In2Si2S3O3 in P1, -2% uniaxial strain along [001] by PET-MAD-S 1.6 (machine-learned potential) => average volume per atom 16.9 Å^3/atom
BaGa₂SiZn in I4̄m2 by PBEsol => average volume per atom 20.8 Å^3/atom
cyclohexaselenium (Se), pressure: 8 GPa by HSE06+D3 => average volume per atom 21.2 Å^3/atom [experiment: Se (R-3) at ambient pressure: volume 27.51 Å³/atom (diffraction)]
In4Al2P3As3 in P3m1, at 4 GPa by r²SCAN+rVV10 => average volume per atom 23.7 Å^3/atom
Ag₂GeSiSr₂ in P4mm by LDA => average volume per atom 23.0 Å^3/atom
Ba₂Li₂S₅Zr in C2/m, under biaxial strain of -1% in the (001) plane by PET-MAD-S 1.6 (machine-learned potential) => average volume per atom 23.3 Å^3/atom
Al₂AsIn₂P₃ in Pmm2 by r2SCAN => average volume per atom 23.6 Å^3/atom
HfS₂Te₂Zr in P3̄m1 by vdW-DF3-opt1 => average volume per atom 25.4 Å^3/atom
C40 Si₂W by r²SCAN+rVV10 => average volume per atom 13.3 Å^3/atom [experiment: Si2W (I4/mmm): volume 13.48 Å³/atom (diffraction)]
AlAs₂Ga₂P in I4̄m2, under biaxial strain of -0.8% in the (001) plane by LDA => average volume per atom 21.4 Å^3/atom
InRh₂Ti in P4/mmm by r²SCAN+rVV10 => average volume per atom 15.6 Å^3/atom
AgAuCu₂ in I4/mmm by r2SCAN => average volume per atom 14.4 Å^3/atom
Li₂O₄SiSr in I4̄2m by optB88-vdW => average volume per atom 11.3 Å^3/atom
Ge₃La₂Ni₄Zn in P4̄m2 by PBEsol => average volume per atom 16.6 Å^3/atom
GaGe₂Y in P4/mmm by MS-B86bl => average volume per atom 19.5 Å^3/atom
HNaS in I4/m, under biaxial strain of +2.4% in the (001) plane by LDA => average volume per atom 16.3 Å^3/atom
LuMoN₃ in Ama2 by PET-OMat-S (machine-learned potential) => average volume per atom 14.1 Å^3/atom
Bi2Te3 in C2/m by rVV10 => average volume per atom 36.2 Å^3/atom [experiment: Bi2Te3 (R-3m): volume 33.87 Å³/atom (diffraction)]
WSe2 in P63mc by LDA => average volume per atom 19.9 Å^3/atom [experiment: WSe2 (P63/mmc): volume 20.15 Å³/atom (diffraction)]
Cd2Zn4Se4STe in P1 by PET-MAD-S 1.6 (machine-learned potential) => average volume per atom 25.0 Å^3/atom
N₂Zr₃ in R3̄m, pressure: 3 GPa by vdW-DF-cx => average volume per atom 14.1 Å^3/atom
beta-As₂Te₃ in R3̄m by PET-OMAD-S+D3(BJ) (machine-learned potential) => average volume per atom 25.5 Å^3/atom [experiment: As2Te3 (C2/m): volume 28.25 Å³/atom (diffraction)]
BaNi₂O₇Si₂ in I4/mmm by r2SCAN (remark: not the ground state) => average volume per atom 9.9 Å^3/atom
CN in Pnnm by MS0 => average volume per atom 6.1 Å^3/atom